DFT results

crystal  symmetry  case  functional  remark  result  measured
strontium titanium trioxide  Amm2, #38  -  SCAN  -  cell volume per atom 11.9 A^3/atom  SrTiO3 (Pm-3m): volume 11.91 Å³/atom (diffraction)
Au3CdPb  P3m1, #156  -  PET-OMAD-S (machine-learned potential)  -  heat of formation -0.04 eV/atom  -
1T-TiSe2  P-3m1  -  r²SCAN+D3(BJ)  -  cell volume per atom 21.8 A^3/atom  volume 21.60 Å³/atom (diffraction)
Fe2O3  R-3c  -1% uniaxial strain along [0001]  DFT (PBE)  -  cell length a 4.802 Å; length of lattice vector c 13.19 Å; crystal density 6.041 g/cc; mean distance to the closest neighbouring atom 1.897 Å; min. Fe–1NN distance 1.897 Å; longest Fe bond length in the first coordination shell 1.964 Å  unstrained Fe2O3 (hematite, R-3c): density 5100 kg/m³; unstrained Fe2O3 (α, hematite, R-3c): a = 5.036, c = 13.749 Å
GaInPSb  R3m, #160  -  revPBE+D3  doubtful: so small a gap may close between the k-points  calculated band gap 0.04 eV  -
HgZnSe2  P3m1, #156  lattice parameters set to HgZnS2 values  Stillinger-Weber (force field)  -  lowest optical-branch frequency at the BZ center (negative for an imaginary mode) 75.52 1/cm  -
GeSSe  -  2D sheet, -1.5% equibiaxial in-plane strain  HSE06 hybrid DFT  -  calculated band gap 0.69 eV  -
Mn4GaAlB4  Cmmm, #65  under biaxial strain of +2% in the (010) plane  DFT (PBEsol)  -  cell volume per atom 9.2 A^3/atom  -
HfPtS4  P2/m, #10  -  PBE+D3(BJ)  -  lowest optical-branch frequency at the BZ center (negative for an imaginary mode) -82.01 1/cm  -
SrCaNCl  R3m, #160  -  DFT (PBE)  -  calculated band gap 2.15 eV  -
LaBiFe2O6  R3  -1.5% biaxial strain in the (11-20) plane  DFT (PBE)  -  cell volume per atom 12.3 A^3/atom  -
SiSn  Fm-3m, #225  under biaxial strain of +1.5% in the (001) plane  MACE-MPA-0 (machine-learned potential)  -  lowest optical-branch frequency at the BZ center (negative for an imaginary mode) 146.5 1/cm  -